Computed values

We ran r2SCAN+D3(BJ) on Te-site As (As(Te)) (next to 3 Ta) in Se2TaTe2W in #156 (substitution level 1/8) and found that its lattice constant a is 3.479 Å, its c is 13.47 Å, its avg. dopant–NN distance (3 neighbors) is 2.577 Å and its atomic volume change ΔΩ/Ω0 is -1.229 %. We ran DFT-PBEsol on S-site Se (Se(S)) in ORbSY in #25 (substitution level 1/8) and found that its energy of substitution is 0.4 eV. We ran PBE0@PBE on MoSSe in #6 and found that its calculated bandgap is 1.8 eV. Experiment gives MoSSe (Janus 1H monolayer, P3m1) an optical gap of 1.75 eV (monolayer, 77 K, photoluminescence). We ran DFT-PBEsol on GeSi in #4 (remark: doubtful: it includes the strain energy of another functional's geometry) and found that its formation energy is 0.0 eV per atom. We ran r2SCAN+D3(BJ) on Al3InN4 in #221 and found that its enthalpy of mixing ΔH_mix from the Fm-3m end members AlN and InN is 295.0 meV per atom. We ran BLYP on a (100)-oriented surface of LaOs2Si2 in #139 (8.4 Å thick) (remark: doubtful: it includes the strain energy of another functional's geometry) and found that its surface formation energy is 1.5 J/m^2. We ran hybrid DFT (HSE06) on a 2D slab of MoSe4W in #12 (2 layers thick) and found that its calculated direct band gap is 1.825 eV. When bulk MoSe4W (alloy, P63/mmc) is measured, the smallest direct gap is 1.56 eV (optical absorption at room temperature). When a (10-10)-oriented surface of wurtzite CdTe in #186 (15.7 Å thick) is calculated with DFT (LDA), the electron affinity (EA) is 4.3 eV. Experimentally, CdTe (F-43m) has an electron affinity of 4.2 eV. When a (11-20)-oriented surface of ferroelectric LiNbO3 (7.7 Å thick) is calculated with DFT-PBEsol, the E_vac − E_VBM is 7.2 eV. When O6Sr2TiZr in #225 is calculated with PBE+U, the atomic volume is 13 Å3/atom. We ran SevenNet-0 (machine-learned potential) on NiPtV in #44 and found that its formation energy is -0.4 eV per atom. We ran DFT (LDA) on a (110)-oriented surface of AlMn in #123 (3.9 Å thick) and found that its magnetic moment per atom is 1.4 μB/atom. When a neutral Sb vacancy in NaBeSb in P63/mmc (under -1.6% of biaxial strain in the (0001) plane, 24-atom cell) is calculated with r2SCAN+D4, the calculated largest energy gap near the Fermi level is 0.228 eV and the calculated occupied-unoccupied gap is 0.000 eV. When H4NiO10PdS2 in #2 is calculated with hybrid DFT (HSE06), the magnetic moment per atom is 0.1 μB/atom. When a (110)-oriented film of AlGaN2 (slab thickness ca. 10 Å, Miller indices {100} in the underlying cubic lattice, In substitution at the outermost Al positions) is calculated with DFT-PBE, the calculated bandgap is 0.0 eV. We ran DFT (r2SCAN) on the (100) surface of BaSi in Cmcm (12.3 Å film) and found that its average nearest-neighbor distance is 2.929 Å, its separation of the film's two opposite outermost atomic planes is 10.15 Å and its minimum distance between any two atoms is 2.433 Å.